Formula & Symmetry & System & Theory & Calculated lowest direct band-gap energy E_dir [eV] & measured \\
\hline
AlBN2 & R3m & (11-20) surface, film 5.7 angstroms in thickness & vdW-DF-cx & 2.892 & - \\
Pd3Fr2Te4 & Fmmm & - & hybrid DFT (HSE06) & 1.608 & - \\
SiSn & P4_322 & (001) surface, slab thickness 4.5 Å, H-passivated & GW (G₀W₀@r²SCAN) & 4.240 & - \\
perovskite cadmium metastannate & - & (100) surface, film 11.2 angstroms in thickness & hybrid DFT (HSE06) & 2.491 & bulk CdSnO3 (Pnma): optical gap = 3.0 eV (at an unstated temperature) \\
TlPS3 & Immm & (110) surface, 20.5 Å film & hybrid DFT (HSE06) & 2.911 & - \\
TlCu3Se2 & C2/m & (110) surface, 11.1 Å film & HISS+SOC & 1.872 & - \\
indium monophosphide (InP) & - & thin (100)-oriented layer, ~14 Å thick, outermost P replaced by As & DFT (PBEsol) & 0.850 & - \\
In3NP2 & Cmc2_1 & - & HISS & 0.468 & - \\